Computed values

Crystal & Space group & System & Method & Remark & Result & experiment \\
\hline
cubic CdSe & #216 & - & GW (G₀W₀@PBEsol) & - & computed E$_{g}$ (direct) 1.208 eV & band gap = 1.7 eV (sphalerite, 300 K, direct) \\
cubic BaS & #225 & same cell size and shape as PbS & LDA & without LO-TO splitting & ω$_{max}$(Γ) 219 cm⁻¹ & unstrained BaS (NaCl type, Fm-3m): zone-centre TO phonon = 158 cm⁻¹ \\
epsilon-TiH2 & I4/mmm & - & rev-vdW-DF2 & - & DOS near E$_{F}$ (about ±0.2 eV) 0.407 states/eV per atom; average Fermi velocity 2.307 10⁵ m/s; ΔE vs. fluorite phase -2.16 meV/atom & - \\
hcp Zn & P63/mmc & - & PW91 & - & (ρλ)_c 7.588 10⁻¹⁶ Ω m² & - \\
TiMoC & I-4m2 & - & PET-MAD-S 1.6 (machine-learned potential) & - & lowest optical phonon frequency at Γ (imaginary shown as negative) 143.2 cm⁻¹ & - \\
cubic VZn$_{3}$ & #221 & - & PBEsol & - & DOS near E$_{F}$ (about ±0.2 eV) 0.480 states/eV per atom; average Fermi velocity 3.709 10⁵ m/s; G$_{Hill}$ 75.04 GPa; VRH Young's modulus 189.9 GPa; C11 201.1 GPa; C12 101.6 GPa & - \\
rock-salt BaTe & #225 & under uniaxial strain of +1.5% in the [110] direction & GW (G₀W₀@PBE) & - & computed band-gap energy 2.49 eV & - \\
bcc V & - & under uniaxial strain of +1% in the [001] direction & PBE & - & ρλ perpendicular to the c-axis 3.497 10⁻¹⁶ Ω m²; (ρλ)_c 3.550 10⁻¹⁶ Ω m²; ΔE vs. the undeformed cell 0.509 meV/atom; σ$_{uniaxial}$ (tensile > 0) 1.423 GPa & - \\
zircon-type LuPO$_{4}$ & - & - & PBEsol & - & a-axis length 6.795 Å; c-axis lattice parameter 5.952 Å; crystallographic density D$_{x}$ 6.524 g/cm³; mean nearest-neighbour distance 1.665 Å; shortest O–X distance (X in the first shell) 1.548 Å; d$_{max}$ from O to its first coordination shell 1.548 Å & a = 6.783, c = 5.947 Å (diffraction), density = 6.5 g/cm³ (single crystal, Ce-activated) \\
orthorhombic Ga$_{2}$AlN$_{3}$ & #44 & - & HSE06@PBE & - & computed E$_{g}$ (direct) 3.789 eV & Ga2AlN3 (alloy, P63mc): band gap = 4.09 eV (film, photoluminescence peak) \\
fcc Ca & Fm-3m & -4.5% biaxial strain in the (001) plane, other dimensions held & PBEsol & doubtful & intrinsic resistivity at 300 K 16.2 μΩ cm & unstrained Ca (Fm-3m): resistivity = 3.6 μΩ cm (298 K, conductivity) \\
α-Sn & #227 & (110) plane strained biaxially by +2.25%, remaining dimensions unchanged & r2SCAN & - & mean nearest-neighbour distance 2.879 Å; shortest Sn–X distance (X in the first shell) 2.879 Å; d$_{max}$ from Sn to its first coordination shell 2.895 Å & - \\